Calculated properties

[revPBE] rock-salt PbTe in Fm-3m (remark: negative for an imaginary frequency, though too near zero to be told from a real one; without LO-TO splitting): highest-frequency Γ mode without LO–TO splitting = -9 cm^-1 [measured: highest zone-centre phonon 31.46 cm⁻¹ (rocksalt, 296 K, inelastic neutron scattering)]
[optB86b-vdW] scheelite-type lithium gadolinium tetrafluoride: C33 = 153 GPa, C44 = 36.2 GPa, C66 = 23.3 GPa
[r²SCAN0] Sc3CrO6 in R-3: atomic volume = 11.2 Å3/atom
[r²SCAN0] Na2ZnGe2Se6 in I4/mcm: a-axis length = 7.858 Å, lattice parameter c = 18.821 Å [measured: a = 7.757, c = 18.734 Å (293 K, diffraction)]
[r²SCAN+D4] A15 trivanadium silicide: net magnetization = 0.19 μB/atom
[PBE+D3] zinc telluride (remark: without LO-TO splitting): highest-frequency Γ mode without LO–TO splitting = 182 cm^-1 [measured: highest zone-centre phonon 177 cm⁻¹ (zinc blende, single crystal, 300 K, off-resonance Raman)]
[SCAN] wurtzite silver monoiodide: shear modulus (isotropic average) = 4.50 GPa, Young's modulus (isotropic average) = 12.8 GPa, isotropic Poisson's ratio = 0.427, C11 = 35.3 GPa, C12 = 26.6 GPa, C13 = 25.5 GPa [measured: shear modulus 4.4 GPa (β), Young's modulus 12 GPa (β), Poisson's ratio 0.4 (β), C11 29.3 GPa (β, single crystal, 298 K, constant electric field), C12 21.3 GPa (295 K), C13 19.6 GPa (wurtzite, 298 K)]
[r²SCANh] dicobalt boride in I4/mcm: a-axis length = 4.911 Å, lattice parameter c = 4.273 Å [measured: a = 5.015, c = 4.22 Å (tetragonal)]
[HSE06+D3] chromium(III) oxide chloride in Pmmn: computed direct band gap = 3.56 eV [measured: band gap 2.8 eV]
[LAK] rocksalt strontium monotelluride: atomic volume = 39.0 Å3/atom
[revPBE] pyrope garnet Mg3Al2Si3O12: shear modulus (isotropic average) = 77.9 GPa, Young's modulus (isotropic average) = 199 GPa, isotropic Poisson's ratio = 0.275, C11 = 253 GPa, C12 = 94.6 GPa, C13 = 94.6 GPa [measured: shear modulus 92 GPa (295 K, Voigt-Reuss-Hill average of measured elastic constants), Poisson's ratio 0.274 (295 K, Voigt-Reuss-Hill average of measured elastic constants), C11 296.2 GPa (pyrope, garnet, single crystal, 298 K), C12 111.1 GPa (single crystal, Brillouin spectroscopy)]
[revPBE] dinickel orthosilicate spinel: C33 = 298 GPa, C44 = 82.7 GPa, C66 = 82.7 GPa [measured: C44 106 GPa (single crystal, 293 K, Brillouin spectroscopy)]
[GGA-PBE] Ba2TiO4 in P21/c: a-axis length = 6.209 Å, unit-cell parameter b = 7.728 Å, lattice parameter c = 11.962 Å, ∠(a, c) = 117.47 °
[GGA-PBEsol] HgCr2Se4 in Fd-3m: net magnetization = 0.86 μB/atom [measured: saturation moment per atom 0.771 μB (spinel, 4 K)]
[PBE0] spinel-type potassium cadmium cyanide: computed direct band gap = 8.57 eV
[revPBE+D3] CePt in Cmcm: atomic volume = 22.4 Å3/atom [measured: volume 23.78 Å³/atom (diffraction)]
[G0W0@HSE06] scheelite-type PbWO4 in I41/a, on the r2SCAN structure: computed band-gap energy = 5.35 eV [measured: band gap 3.9 eV (scheelite)]
[PBE0] wolframite-type MgWO4 in P2/c (remark: the highest of several in any direction): ωLO(q → 0) = 947 cm^-1
[AM05] cubic barium metastannate in Pm-3m: shear modulus (isotropic average) = 95.4 GPa, Young's modulus (isotropic average) = 235 GPa, isotropic Poisson's ratio = 0.234, C11 = 277 GPa, C12 = 82.7 GPa, C13 = 82.7 GPa [measured: shear modulus 99.9 GPa (cubic, ceramic), Young's modulus 244 GPa (cubic, ceramic, 298 K, about 95% dense), Poisson's ratio 0.22 (ceramic, 298 K, 95% dense, derived from measured E and G)]
[B3LYP] C14 LaOs2: net magnetization = 0.00 μB/atom
[QSGW] corundum-type Mg4Ta2O9 in P-3c1, on the r2SCAN structure: computed direct band gap = 8.22 eV
[HISS] rhombohedral antimony(III) iodide, r2SCAN+rVV10 optimized structure: computed direct band gap = 2.80 eV [measured: band gap 2.2 eV]
[revTPSS] 1T-titanium(IV) telluride: a-axis length = 3.722 Å, lattice parameter c = 6.594 Å [measured: a = 3.777, c = 6.498 Å (diffraction structure refinement)]
[HSE] Al2W3O12 in Pbcn: a-axis length = 12.705 Å, unit-cell parameter b = 9.088 Å, lattice parameter c = 9.171 Å
[HSE] Ba2B6O9(OH)4 in P21: a-axis length = 6.878 Å, unit-cell parameter b = 8.720 Å, lattice parameter c = 8.518 Å, ∠(a, c) = 100.92 °
[optB86b-vdW] BaIn2O4 in P21/c: formation energy = -2.06 eV/atom
[RPBE] Heusler Fe2VSn (remark: in its own antiferromagnetic order): net magnetization = 0.00 μB/atom
[HSE06+D3] rocksalt calcium monosulfide in Fm-3m: computed direct band gap = 4.23 eV [measured: smallest direct gap 5.34 eV (NaCl structure, 2 K, at X)]
[PBE+D3] Mn3O4 in I41/amd (remark: D3 may have made this false): shear modulus (isotropic average) = 41.2 GPa, Young's modulus (isotropic average) = 112 GPa, isotropic Poisson's ratio = 0.354, C11 = 238 GPa, C12 = 90.5 GPa, C13 = 94.9 GPa
[RPBE] orthorhombic beryllium silicon nitride in Pna21: formation energy = -1.03 eV/atom
[revPBE] AgCd2GaS4 in Pmn21: atomic volume = 24.9 Å3/atom [measured: volume 23.30 Å³/atom (293 K, diffraction)]
[HSEsol] orthorhombic barium carbonate in Pnma: computed band-gap energy = 6.24 eV